Calculated properties

We ran MS0 on silver zinc phosphate (AgZnPO4) (space group #82) (ε_biax = +0.8% in the (001) plane) and found that its volume is 14.4 Å³/atom. Experiment gives unstrained AgZnPO4 (P21/c) a volume of 14.08 Å³/atom (296 K, diffraction).